DFT results

Within PBEsol, Y2NBi (P4/nmm) is found to have a volume of 22.7 Å³/atom.
cubic Na3Sb (Fm-3m) (-1% uniaxial strain along [001]) was studied in PBEsol, where its volume equals 25.7 Å³/atom. Experimentally, unstrained Na3Sb (P63/mmc) has a volume of 29.48 Å³/atom (diffraction).
Within PBEsol, MgNb2O6 (C2/m) is found to have a volume of 12.3 Å³/atom. When MgNb2O6 (Pbcn) is measured, the volume is 11.31 Å³/atom (diffraction).
Ta2TiMo9 (Immm) was studied in HSE12s, where its volume equals 15.7 Å³/atom.
AlB2-type ZrB$_2$ (P6/mmm, hexagonal) was studied in r²SCAN+rVV10, where its volume equals 10.3 Å³/atom. As measured, ZrB2 (P6/mmm) has a volume of 10.18 Å³/atom (diffraction).
monoclinic Sr$_2$Zn$_2$In$_2$GaSn$_3$ (C2, monoclinic) was studied in rev-vdW-DF2, where its volume equals 27.2 Å³/atom.
Within GFN1-xTB (tight binding), rhombohedral ZrSe$_2$ (R3m, rhombohedral) (remark: doubtful: it relaxed to a cell whose proportions differ from the given one's by over 8%) is found to have a volume of 23.8 Å³/atom.
Within PBEsol, Zr2AlO (P63/mmc) is found to have a volume of 15.7 Å³/atom.
rhombohedral Si$_3$C (R3m, rhombohedral) (at 10 GPa) was studied in LDA, where its volume equals 13.0 Å³/atom.
Within AM05, orthorhombic Cd$_2$Ag$_3$ (Immm, orthorhombic) (-3% uniaxial strain along [001]) is found to have a volume of 17.7 Å³/atom.
Within MS2, cubic YPd$_2$Ga (Fm$\bar{3}$m, cubic) is found to have a volume of 17.6 Å³/atom.
Within PET-OMat-S (machine-learned potential), orthorhombic Ta$_6$Ag$_3$Au (Amm2, orthorhombic) is found to have a volume of 17.9 Å³/atom.